DFT results

| crystal | symmetry | system | measured | theory | remark | result |
|---|---|---|---|---|---|---|
| B1 Be4 | P4/nmm | - | bulk modulus = 123 GPa (298 K, adiabatic) | r2SCAN, Reuss's bound at 300 K | - | K0 132 GPa |
| Pt | - | - | - | r2SCAN+rVV10 | - | magnetic moment 0.0 μB per atom |
| Ta5Ge3 | I4/mcm | - | - | r2SCAN0 | - | heat of formation -0.6 eV atom⁻¹ |
| celestine (SrSO4) | Pnma | - | - | HSE06+D3 | - | calculated band gap 8.3 eV |
| spinel CoCr2O4 | - | - | - | r2SCAN+rVV10 | - | cohesive energy 5.58 eV atom⁻¹ |
| Ruddlesden-Popper Sr2TiO4 | I4/mmm | - | - | DFT-r2SCAN | - | NAC-corrected ω_max at Γ 723 cm⁻¹ |
| F6 Rb2 Zr1 | P-3m1 | - | - | vdW-DF-cx | - | heat of formation -3.5 eV atom⁻¹ |
| RbFeMo2O8 | P-3m1 | - | - | DFT-r2SCAN | with HSE06's ε∞ | NAC-corrected ω_max at Γ 974 cm⁻¹ |
| IrSe2 | Pnma | on the r2SCAN structure | optical gap = 1.0 eV (orthorhombic, polycrystal, p-type, approximate value) | LC-ωPBE | - | calculated band gap 5.0 eV |
| CoTiO3 | R-3 | - | - | DFT-PBE | - | calculated smallest valence-to-conduction band separation at the same k-point 0.24 eV |
| O2 Se1 | P42/mbc | - | volume = 14.65 Å³/atom (173 K, diffraction) | MACE-MPA-0 (a learned potential that was trained on PBE), at its own relaxed structure and not DFT's | - | mean atomic volume 16 Å3/atom |
| Cl1 Fe1 O1 | Pmmn | - | - | r2SCAN+rVV10 | - | c33 34.7 GPa; c44 13.5 GPa; c66 56.4 GPa |
| YTe3 | Cmcm | - | - | revTPSS | - | heat of formation -1.0 eV atom⁻¹ |
| beta-Mg2Si | - | - | highest zone-centre phonon = 267 cm⁻¹ (at 300 K) | DFT-HSE06 | without LO-TO splitting | highest Γ-point phonon frequency 282 cm⁻¹ |
| Fe2 Ga1 Mn1 | Fm-3m | - | - | B3LYP | - | mean atomic volume 14 Å3/atom |
| Hg2 O4 S1 | P2/c | - | formation enthalpy = -740 kJ/mol (298.15 K, CODATA evaluation of measurements) | revTPSS | - | heat of formation -0.9 eV atom⁻¹ |
| AlB2-type TaB2 | P6/mmm | - | - | PBE+D3 | - | c33 468 GPa; c44 231 GPa; c66 245 GPa |
| Al1 In1 P2 | I-42d | single point on the r2SCAN geometry | Al0.5In0.5P (alloy, F-43m): smallest direct gap = 2.61 eV (film, 6e+17 carriers per cm³, p-type cladding layer in laser structure, photoreflectance) | DD-RSH-CAM with spin-orbit coupling | - | calculated band gap 2.5 eV |
| Bi2 Br9 Cs3 | P-3m1 | - | - | optB86b-vdW | - | heat of formation -1.3 eV atom⁻¹ |
| cubic KMnF3 | - | - | a = 4.189 Å (cubic perovskite, 298 K) | r2SCAN+rVV10 | - | length of lattice vector a 4.167 Å |
| CeAl2 | Fd-3m | - | ordered moment = 0.53 μB (for Ce) | DFT-PBEsol | - | spin magnetic moment of Ce 0.65 μB |
| In1 Na1 Se2 | R-3m | - | - | DFT-HSE06 | - | heat of formation -0.9 eV atom⁻¹ |
| B2 ZrRu | Pm-3m | - | volume = 17.21 Å³/atom (diffraction) | DFT-PBEsol | - | mean atomic volume 17 Å3/atom |
| L10 FePt | P4/mmm | - | ordered moment = 2.8 μB (for Fe, by neutron diffraction, on a bulk sample) | DFT-r2SCAN | - | spin magnetic moment of Fe 3.30 μB; spin magnetic moment of Pt 0.41 μB |